{"formula": "O2Se", "sg": "Ama2", "xc": "r²SCAN+rVV10", "calculated energy band gap [eV]": 3.86}
{"formula": "As2CsLiMn2", "sg": "P4/nmm", "xc": "r²SCAN+rVV10", "mass density [g/cc]": 4.86, "energy relative to competing phases [meV atom⁻¹]": 22, "cohesive energy [eV atom⁻¹]": 3.24}
{"formula": "Ba2O6PaSc", "sg": "C2/m", "xc": "r2SCAN", "enthalpy of formation [eV atom⁻¹]": -3.65}
{"formula": "Ba3BiFe2O9", "sg": "Pnnm", "xc": "r²SCAN+U", "remark": "the magnetic order is undecided", "total magnetic moment per atom [μ_B/atom]": 0.07}
{"formula": "O13V6", "sg": "Cm", "xc": "a learned potential, harmonic, on a structure that the potential relaxed and DFT didn't", "lowest Γ-point optical phonon frequency from a machine-learned potential (negative if imaginary) [cm^-1]": 77, "ω_max(Γ) (MLIP, no LO-TO splitting) [cm^-1]": 1060, "MLIP-predicted frequency of the softest cell-doubling mode (negative for an unstable mode) [cm^-1]": -293, "most negative phonon frequency (MLIP, 0 if no imaginary modes) [cm^-1]": -293, "maximum phonon frequency (machine-learning potential) [cm^-1]": 1060}
{"formula": "BrClSn", "sg": "Pnma", "xc": "HSEsol", "atomic volume [Å3/atom]": 27.3}
{"formula": "CrLiMnO4", "sg": "Imma", "case": "start: r²SCAN", "xc": "DFT (r²SCAN)", "Eg (r2SCAN starting point of G0W0) [eV]": 1.18}
{"formula": "BiHfNi", "sg": "Pmma", "xc": "r2SCAN", "mass density [g/cc]": 11.01, "cohesive energy [eV atom⁻¹]": 4.83, "DOS at the Fermi level [per eV per atom]": 0.501}
{"formula": "BaI6Th", "sg": "R-3", "xc": "r2SCAN", "total magnetic moment per atom [μ_B/atom]": 0.00}
{"formula": "corundum-type Mg4O9Ta2", "xc": "r2SCAN", "driving force (−ΔE) for reaction with solid Si [eV per Si atom]": 0.94, "mass of Si taken up in step 1 relative to initial sample mass [%]": 12.9}
{"formula": "brucite H2MgO2", "xc": "r2SCAN", "atomic volume [Å3/atom]": 8.0, "experimental value": "volume = 8.15 Å³/atom (diffraction)"}
{"formula": "ScNb4B6", "sg": "Cmmm", "xc": "r2SCAN", "total magnetic moment per atom [μ_B/atom]": 0.00}
{"formula": "BrKO3", "sg": "R3m", "xc": "the RPA on formation and cohesion (on PBEsol's orbitals)", "atomisation energy per atom within the random phase approximation (RPA) [eV atom⁻¹]": 2.49, "formation energy E_f at the RPA level [eV atom⁻¹]": -0.68, "experimental value": "formation enthalpy = -360.2 kJ/mol (298 K)"}
{"formula": "Li6GdAg3", "sg": "C2/m", "xc": "r2SCAN", "maximum local magnetic moment [μB]": 7.26, "magnetization [T]": 0.00, "abs((N_↑ − N_↓)/(N_↑ + N_↓)) at EF [%]": 0.0, "min(E_non-FM) − EFM [meV per magnetic atom]": -5}
{"formula": "Sr3CrN3", "sg": "P63/m", "case": "double counting: fixed, kelvin: 600", "xc": "PBEsol+DMFT at 600 K with a fixed double counting", "percentage of magnetic-ion-derived states at the poorer edge of the DMFT gap Eg, reported as 0 if Eg is zero or set by a wide band [%]": 0.0}
{"formula": "CaFe12", "sg": "I4/mmm", "xc": "r2SCAN", "atomic volume [Å3/atom]": 13.3}